DFT results

We ran r²SCAN on ScTi4ZnB4N (Pmmm) and found that its ΔH_f is -1.05 eV/atom.
When MgZrSb2O8 (Immm) is calculated with r²SCAN, the net magnetization is 0.00 μB per atom.
We ran r²SCAN on Al2Si2O7 (P21/c) and found that its ΔH_f is -3.12 eV/atom. When Al2Si2O7 (metakaolinite) is measured, the formation enthalpy is -3341 kJ/mol (298 K).
When Li4CdZnS4 (P-42m) is calculated with r2SCANh, the calculated lowest direct bandgap is 3.55 eV, the volumetric mass density is 3.06 g/cm3 and the decomposition energy ΔE_d (compound minus competing phases) is 92 meV atom⁻¹.
We ran HSE on K3In3Si20 (Pm-3n) and found that its calculated bandgap is 1.13 eV.
When GaAl3 (R-3m) is calculated with r²SCAN, the net magnetization is 0.00 μB per atom.
When Bi2Te3 (R-3m) is calculated with HSE06+D3, the calculated lowest direct bandgap is 0.63 eV, the volumetric mass density is 8.21 g/cm3 and the decomposition energy ΔE_d (compound minus competing phases) is -59 meV atom⁻¹. Experiment gives it a smallest direct gap of 0.18 eV and a density of 7.862 g/cm³ (tellurobismuthite, Bi2Te2S type, 298 K, X-ray diffraction).
We ran r2SCAN+U on VO(AsO4) (P4/n) and found that its volume per atom is 12.3 A^3/atom. Experiment gives VO(AsO4) (P21/c) a volume of 11.92 Å³/atom (298 K, diffraction).
We ran HSE on ordered KInTe0.5S1.5 (C2/c) and found that its calculated lowest direct bandgap is 2.59 eV.
We ran r²SCAN on Ta3N2 (R-3c) and found that its modulus of rigidity (G) is 138 GPa and its Young's modulus E is 362 GPa.
We ran r²SCAN on HfTe (P-6m2) and found that its ΔH_f is -0.77 eV/atom.
When LiPdGe (P63/mmc) (spin-orbit: if heavy) is calculated with r2SCAN with the coupling to phonons, the γ (r2SCAN, with SOC correction if any) is 4.43 mJ/(mol K²).
We ran r2SCAN+rVV10 on TlYTe4 (P4/mcc) and found that its net magnetization is 0.00 μB per atom.
We ran GGA-PBEsol on Ga3Ge2As2 (Cm) and found that its modulus of rigidity (G) is 32 GPa and its Young's modulus E is 81 GPa.
We ran HSE on Pb4MgSe5 (C2/m) and found that its calculated lowest direct bandgap is 1.26 eV.
When Sr4HfSb4 (P-43n) is calculated with r2SCAN+rVV10, the bulk modulus is 37 GPa.
We ran HSE on Lu2SeS2 (Immm) and found that its calculated lowest direct bandgap is 3.22 eV.
We ran r2SCAN+rVV10, harmonic on HgCd2Te2Se (Cmc21) and found that its RMS displacement of Te along one axis at 298 K (r2SCAN+rVV10) is 0.153 Å.
We ran r2SCAN+rVV10 on In2Ga2SiTe4 (P-4) and found that its net magnetization is 0.00 μB per atom.
We ran Boltzmann equation in PET-MAD, on a structure that the potential relaxed and DFT didn't on Si3As4 (C2/m) (temperature: 300) and found that its relative coherence contribution to the lattice thermal conductivity at room temperature (BTE, machine-learned potential) is 0.40 %, its fraction of the scattering of heat-carrying phonons arising from four-phonon (4ph) processes at room temperature in a Boltzmann transport calculation with a machine learning interatomic potential (MLIP) is 8.0 %, its κ-weighted median phonon MFP (MLIP, BTE, 300 K) is 105.9 nm, its lattice thermal conductivity along the a axis at room temperature from the Boltzmann transport equation with a machine learning interatomic potential is 4.97 W/m·K, its κ_L along b at room temperature (BTE, MLIP) is 33.03 W/m·K and its lattice thermal conductivity κ_L in the c direction at room temperature from the phonon BTE with a machine learning interatomic potential is 8.04 W/m·K.
When NiHf2S4 (Cm) is calculated with r2SCAN's bands fitted to HSE06's (with spin-orbit coupling), the E_g used (HSE06+SOC, < 0 for band overlap) is 0.89 eV.
When Rb2TiO3 (Cmce) is calculated with r2SCAN+U, the modulus of rigidity (G) is 17 GPa and the Young's modulus E is 43 GPa.
When Nd2WO6 (P212121) is calculated with r2SCAN+U, the bulk modulus is 133 GPa.
When Cs2LiCu5Se6 (P-4m2) is calculated with r²SCAN, the calculated bandgap is 0.00 eV.